We ran PBE on alpha-Fe2O3 (R-3c) and found that its average volume per atom is 10.0 Å3/atom. Measurements on it find a volume of 10.06 Å³/atom (diffraction).